DFT results

Nb2CBi2 (P-3m1); DFT-r2SCAN; elastic shear modulus: 24 GPa; Young modulus: 59 GPa
BiCuOS (No. 129), interstitial hydrogen (H_i); r2SCAN, against HSE06's band edges; donor ionization energy: 0.28 eV; acceptor CTL w.r.t. VBM: 1.15 eV; energy separation between the deepest defect level and the nearest band edge: 0.28 eV; defect formation energy of interstitial hydrogen in the +1 charge state for E_F at the top of the valence band: 0.95 eV
B5CN4 (No. 51); DFT-r2SCAN; heat of formation: -0.99 eV atom⁻¹
NaZr2N3 (I4/mmm), (101) surface; DFT-r2SCAN; VBM depth below vacuum: 3.97 eV
HgCd3Te4 (I-42m); r2SCAN+rVV10; volume per atom: 34.7 A^3/atom
Sc2HgB3 (P-3m1); r2SCAN+rVV10; magnetization M: 0.00 Bohr magnetons per atom
BaAl3Si (No. 129); DFT-r2SCAN; elastic shear modulus: 36 GPa; Young modulus: 90 GPa
wurtzite-derived Zn2SbN3; r2SCAN+rVV10; bulk modulus: 152 GPa
LaIr2Ga2 (No. 129), (103) surface plane; DFT-r2SCAN; electron work function: 4.03 eV
TlPSeS2 (No. 71), (110) surface plane; the study of adsorption in HSE06 (starting from r2SCAN+rVV10's structures); CO adsorption energy (HSE06): -0.03 eV
In3GaSnSe3S (No. 205); DFT-HSE06; theoretical E_g (direct): 1.96 eV
GeSb6Te (No. 6); r2SCAN+rVV10; heat of formation: 0.01 eV atom⁻¹
LiTlF4 (P63mc); DFT-r2SCAN; heat of formation: -2.30 eV atom⁻¹
Pt2CuSi (Pnma); DFT-r2SCAN; heat of formation: -0.46 eV atom⁻¹
BaGe2 (No. 212); DFT-PBEsol; bulk modulus: 48 GPa
Tl2UCl5 (Pnma); r2SCAN+rVV10; bulk modulus: 26 GPa
CsNO3 (No. 62), (201) surface plane; r2SCAN+rVV10; E_surf: 0.23 J m⁻²
V2Cd2C (No. 164), (0001) surface plane; DFT-r2SCAN; electron work function: 4.17 eV
HfAsSe (No. 129); r2SCAN+rVV10; volumetric mass density: 9.54 g/cc; signed distance to the hull of all other phases (positive above): 147 meV/atom; E_coh per atom: 5.22 eV atom⁻¹; DOS at the Fermi level: 0.29 per eV per atom
Sc7CrO12 (No. 15), (110) surface plane; DFT-r2SCAN; E_surf: 1.47 J m⁻²
NaSnP (P3m1); DFT-HSE06; theoretical electronic band gap: 1.14 eV [lab value: NaSnP (P63mc): band gap = 0.95 eV (powder, diffuse reflectance)]
Mg6PtHf5I36 (No. 150); HSEsol; volume per atom: 38.4 A^3/atom
SmAgTe2 (No. 156), neutral tellurium vacancy (V_Te), Te-rich regime; r2SCAN+rVV10; formation enthalpy: 2.20 eV
Rb2TlAs2Cl9 (No. 164), sulfur substitutional on chlorine (S_Cl); the study of a defect (r2SCAN+rVV10, against HSE06's band edges, with one trapped carrier's self-interaction removed); mid-gap defect formation energy in the most favourable chemical-potential limit: 0.16 eV; peak position of the acceptor luminescence band: 1.69 eV